Calculated properties

CoSe (P63/mmc, No. 194) was studied in DFT (PBEsol), where its volume equals 13.9 A^3/atom. When it is measured, the volume is 15.12 Å³/atom (diffraction).